crystal; space group; case; functional; remark; result; measured
MgZnSnO4; Imma; Bi substituting for Sn, 1 in 4; PBE; -; "calculated largest gap near EF 1.040 eV; calculated gap between the highest occupied and lowest unoccupied levels 0.000 eV"; -
zinc-blende tin carbide; -; -; PBE; -; "calculated largest gap near EF 0.636 eV; calculated gap between the highest occupied and lowest unoccupied levels 0.636 eV"; -
trigonal MoS2Se2W; P3m1, trigonal; Sb_Se defect (next to 3 W), 1 out of 8; r2SCAN+rVV10; doubtful: the moment doesn't fit the electron count, so bands are partly filled on this k-mesh; "calculated largest gap near EF 0.522 eV; calculated gap between the highest occupied and lowest unoccupied levels 0.000 eV"; MoS2Se2W (alloy, P63/mmc): optical gap 1.74 eV (nanostructure, UV-Vis absorbance)
Ge3N4; I-43d; O substituting for N, 6.25% O; PBE+D3(BJ); -; "calculated largest gap near EF 1.413 eV; calculated gap between the highest occupied and lowest unoccupied levels 0.000 eV"; -
CdZn6O7; C2/m; -; PBE0+D4; -; "calculated largest gap near EF 2.723 eV; calculated gap between the highest occupied and lowest unoccupied levels 2.723 eV"; -
SnGeO4; Cmmm; neutral O vacancy (next to 1 Ge and 2 Sn), 24-atom cell; B3LYP; -; "calculated largest gap near EF 2.794 eV; calculated gap between the highest occupied and lowest unoccupied levels 2.794 eV"; -
cubic ZnO (zinc oxide); F-43m, cubic; -; r2SCAN; -; "calculated largest gap near EF 1.086 eV; calculated gap between the highest occupied and lowest unoccupied levels 1.086 eV"; band gap 3.27 eV (zinc blende)
monoclinic Cu2Na2O6Te; C2/m, monoclinic; V_Na^{0} defect, 33-atom supercell; PBE0+D3(BJ)-ATM; -; "calculated largest gap near EF 2.567 eV; calculated gap between the highest occupied and lowest unoccupied levels 0.000 eV; total spin magnetic moment of the cell 1 Bohr magnetons; maximum site-projected spin moment 0.742 Bohr magnetons"; -
monoclinic AlNa3P2; C2/c, monoclinic; V_Al^{0} defect, 24-atom supercell; HSE06; -; "calculated largest gap near EF 1.012 eV; calculated gap between the highest occupied and lowest unoccupied levels 0.342 eV; total spin magnetic moment of the cell 3 Bohr magnetons; maximum site-projected spin moment 0.299 Bohr magnetons"; -
Cu2AlGaO4; P-3m1; -; PBE; -; "calculated largest gap near EF 1.292 eV; calculated gap between the highest occupied and lowest unoccupied levels 1.292 eV"; CuAl0.5Ga0.5O2 (alloy, R-3m): band gap 2.84 eV (optical absorption)
GaAl2As3; Cm; -; HSE06@PBE; -; "calculated largest gap near EF 2.066 eV; calculated gap between the highest occupied and lowest unoccupied levels 2.066 eV"; -
trigonal MgS2SeZn2; P3m1, trigonal; As_Se defect, +1.5% biaxial strain in the (0001) plane (indexed on the ordered cell), 1 in 4; RPBE; doubtful: the moment doesn't fit the electron count, so bands are partly filled on this k-mesh; "calculated largest gap near EF 1.223 eV; calculated gap between the highest occupied and lowest unoccupied levels 0.000 eV"; -
orthorhombic GeO8SiSn2; Cmmm, orthorhombic; -; PBE0; -; "calculated largest gap near EF 3.668 eV; calculated gap between the highest occupied and lowest unoccupied levels 3.668 eV"; -
rhombohedral CrGaO3; R3c, rhombohedral; Ge_Ga defect, 25% Ge-doped; HSE06; -; "calculated largest gap near EF 3.866 eV; calculated gap between the highest occupied and lowest unoccupied levels 0.000 eV; total spin magnetic moment of the cell 12.92 Bohr magnetons; maximum site-projected spin moment 3.242 Bohr magnetons"; -
ScSbSe2Te; R3m; Br substituting for Se (6-fold site), 1 in 14; LDA; -; "calculated largest gap near EF 0.557 eV; calculated gap between the highest occupied and lowest unoccupied levels 0.000 eV"; -
WZ indium arsenide; -; As_In^{0} defect, biaxial ε∥ = -3% on (0001), 36 atoms/cell; B3LYP; doubtful: the step to a band edge, which was taken from another method's bands, may not hold here; "calculated largest gap near EF 1.261 eV; calculated gap between the highest occupied and lowest unoccupied levels 1.261 eV"; InAs (wurtzite, P63mc): band gap 0.48 eV (nanostructure, 10 K, polarized photocurrent spectroscopy)
orthorhombic ordered Ge0.25Si0.75; Pmm2, orthorhombic; Si_Ge^{0} defect, 32-atom supercell under +1% (100) biaxial strain ({110} of the parent cubic lattice); PBE0@PBE; -; "calculated largest gap near EF 1.472 eV; calculated gap between the highest occupied and lowest unoccupied levels 1.472 eV"; -
trigonal Cd3Mg3SeTe5; P3m1, trigonal; Ga_Mg defect (site 2 of 3), 1 out of 9; HSEsol; doubtful; "calculated largest gap near EF 0.971 eV; total spin magnetic moment of the cell 0.500 Bohr magnetons; maximum site-projected spin moment 0.137 Bohr magnetons"; -
wurtzite CdTe; P63mc; P substituting for Te, 1 in 18; r2SCAN; -; "calculated largest gap near EF 1.214 eV; calculated gap between the highest occupied and lowest unoccupied levels 0.000 eV"; CdTe (P63mc): band gap 1.47 eV (film, UV-Vis absorption)
rhombohedral ordered In0.5Al1.5O3; R3, rhombohedral; Zr_Al defect (site 1 of 3), 1 out of 12; LDA; -; "calculated largest gap near EF 3.026 eV; calculated gap between the highest occupied and lowest unoccupied levels 0.000 eV"; -
tetragonal AgCsO; I4/mmm, tetragonal; Pb_Ag defect, 8.33% Pb-doped; PBE+D3(BJ); -; "calculated largest gap near EF 1.121 eV; calculated gap between the highest occupied and lowest unoccupied levels 0.289 eV"; -
monoclinic ordered W0.25Mo0.75S2; Cm, monoclinic; -; rev-vdW-DF2; -; "calculated largest gap near EF 0.871 eV; calculated gap between the highest occupied and lowest unoccupied levels 0.871 eV"; -
β-silicon nitride; -; N_i^{0} defect, 28-atom supercell; HSE06; -; "calculated largest gap near EF 2.771 eV; calculated gap between the highest occupied and lowest unoccupied levels 2.363 eV; total spin magnetic moment of the cell 1 Bohr magnetons; maximum site-projected spin moment 0.532 Bohr magnetons"; undoped Si3N4 (amorphous): band gap 5.0 eV (approximate value)
monoclinic Mg5O6Zn; Cm, monoclinic; V_O^{0} defect (site 2 of 6), 36-atom supercell; HSE06; -; "calculated largest gap near EF 2.315 eV; calculated gap between the highest occupied and lowest unoccupied levels 2.315 eV"; -